cubic iron platinum in Pm-3m, No. 221, constrained to the FeCo lattice
functional: DFT (PBE)
net magnetic moment μ: 1.45 μB/atom
lab value: unstrained FePt (L1_0, P4/mmm): saturation moment per atom = 1.7 μB (approximate value, magnetometry)

orthorhombic Ti2TaNbSi2Ge2 in Pmm2, No. 25, (010) in-plane biaxial strain of -1%
functional: DFT (PBE)
total density of states (TDOS) at EF: 0.484 states/eV per atom
strain energy: 3.783 meV/atom
direction-averaged in-plane stress σip (positive for tension): -3.823 GPa

cubic cesium lead bromide, +3.6% shear deformation between [001] and [110]
functional: CHGNet 0.3.0 (machine-learned potential)
strain energy: 0.280 meV/atom
shear component of the stress tensor: 0.052 GPa

rhombohedral HgZnSSe in R3m, No. 160, (0001) plane strained biaxially by +3%, remaining dimensions unchanged
functional: Stillinger-Weber (force field)
lowest zone-centre optic mode frequency (negative when imaginary): 74.59 cm⁻¹

orthorhombic LaScO3 in Pnma, -2% biaxial strain in the (001) plane
functional: DFT (PBEsol)
harmonic average of the effective mass of holes over crystal directions: 0.967 m_e
strain energy: 9.404 meV/atom
direction-averaged in-plane stress σip (positive for tension): -5.640 GPa

rhombohedral Ti4CrFe2Ir in R3m, No. 160
functional: SevenNet-0 (machine-learned potential)
ΔHf: -0.54 eV atom⁻¹

molybdenum trioxide, isolated sheet, strained +1.6% along both in-plane axes
functional: DFT (PBE)
strain energy: 3.090 meV/atom
average in-plane stress σ2D (+ tensile, − compressive): 1.869 N/m

TiNiSi4 in R-3m
functional: DFT (r2SCAN)
N(E) within ~0.2 eV of EF: 0.313 states/eV per atom

monoclinic Se2S in C2, No. 5
functional: PBE+D3(BJ)
cell parameter a: 6.895 Å
cell length b: 4.241 Å
lattice constant c: 4.901 Å
volumetric mass density: 4.404 g cm⁻³
mean nearest-neighbor separation: 2.269 Å
conventional-cell β: 91.24 °

MnCo3O6 in Cmmm
functional: DFT (r2SCAN)
theoretical band gap on the k-point mesh, which may exceed the true gap (0 if below 0.1 eV): 0.30 eV

defect chalcopyrite cadmium thioaluminate
functional: SCAN
volume per atom: 22.5 A^3/atom
lab value: volume = 22.82 Å³/atom (diffraction)

monoclinic InGaAl8P10 in Cm, No. 8
functional: GFN1-xTB (tight binding)
lowest zone-centre optic mode frequency (negative when imaginary): 54.31 cm⁻¹

NaLiS2 in P63/mmc, +1.5% biaxial strain in the (0001) plane
functional: revTPSS
strain energy: 1.868 meV/atom
direction-averaged in-plane stress σip (positive for tension): 1.158 GPa

cubic titanium orthosilicate in F-43m, No. 216, constrained to the SnSiO4 lattice
functional: PBE+U
G_VRH: 30.97 GPa
Young's modulus E in the Hill approximation: 82.07 GPa
elastic stiffness coefficient c11: 107.0 GPa
elastic stiffness coefficient c12: 63.64 GPa
elastic stiffness coefficient c44: 39.32 GPa

B2 PtAl in Pm-3m
functional: DFT (PBEsol)
N(E) within ~0.2 eV of EF: 0.335 states/eV per atom
mean Fermi velocity ⟨vF⟩: 9.368 10⁵ m/s
energy relative to the P213 phase: 112.3 meV/atom

InGa2AlSb4 in Pmm2
functional: PET-OMat-S (machine-learned potential)
volume per atom: 31.6 A^3/atom

monoclinic In2Al4NP5 in Cm, No. 8
functional: PET-OMat-S (machine-learned potential)
elastic Debye temperature θD: 395.0 K

AlF3 in Pm-3m
functional: HSE06@PBE
theoretical band gap Eg: 10.07 eV
lab value: AlF3 (R-3c): band gap = 11.0 eV (approximate value)

hexagonal WMoS2Se2 in P-6m2, No. 187, uniaxial ε_[1-100] = +2%, ε⊥ = 0
functional: PBE+D3(BJ)
remark: doubtful
mean electronic dielectric constant ε∞: 13.06

trigonal MoReS3Se in P3m1, No. 156, (0001) in-plane biaxial strain of +0.5%
functional: rev-vdW-DF2
N(E) within ~0.2 eV of EF: 0.428 states/eV per atom

orthorhombic Co5NiGe3Si3 in Imm2, No. 44
functional: SevenNet-l3i5 (machine-learned potential)
remark: doubtful: it relaxed to a cell whose proportions differ from the given one's by over 8%
lowest zone-centre optic mode frequency (negative when imaginary): -58.53 cm⁻¹

BaPbRu2O6 in I-42m
functional: DFT (LDA)
remark: doubtful
volume per atom: 12.2 A^3/atom

monoclinic Pt2Pd2GeSi3 in Pm, No. 6, (001) in-plane biaxial strain of +1%
functional: DFT (r2SCAN)
N(E) within ~0.2 eV of EF: 0.256 states/eV per atom

orthorhombic Ag6GaBi in Pmm2, No. 25, (001) in-plane biaxial strain of -0.75%
functional: DFT (PBEsol)
volume per atom: 18.7 A^3/atom

cubic GeTe in Fm-3m
functional: rVV10
volumetric mass density: 5.878 g cm⁻³
mean nearest-neighbor separation: 3.047 Å
cell parameter a: 6.094 Å
closest interatomic contact involving germanium: 3.047 Å
lab value: density = 6.14 g/cm³ (halite), a = 6.01 Å (rocksalt)

SnSiO4 in P-421m
functional: rigid-ion Morse (force field)
compression modulus: 250 GPa

tetragonal bismuth oxychloride, under an applied pressure of 2 GPa
functional: PET-OMat-S+D3(BJ) (machine-learned potential)
volume per atom: 18.0 A^3/atom
lab value: BiOCl (P4/nmm) at ambient pressure: volume = 18.59 Å³/atom (diffraction)

Zr4HfO10 in Immm
functional: hybrid DFT (HSE06)
theoretical band gap Eg: 5.02 eV

tetragonal InAgO in P4/mmm, No. 123
functional: DFT (PBEsol)
volumetric mass density: 7.776 g cm⁻³
mean nearest-neighbor separation: 2.270 Å
cell parameter a: 3.402 Å
lattice constant c: 4.403 Å
⟨dNN⟩ (Ag site, 4-fold coordination): 2.406 Å

ThZn4C4 in I4/m, on the lattice of ThAl4C4
functional: DFT (r2SCAN)
mean nearest-neighbor separation: 2.094 Å
⟨dNN⟩ (Zn site, 4-fold coordination): 2.073 Å

2H-aluminum phosphide
functional: DFT (PBEsol)
volume per atom: 20.5 A^3/atom

trigonal Sc2Ge2S5 in P-3m1, No. 164
functional: rev-vdW-DF2
electron effective mass: 0.38 m_e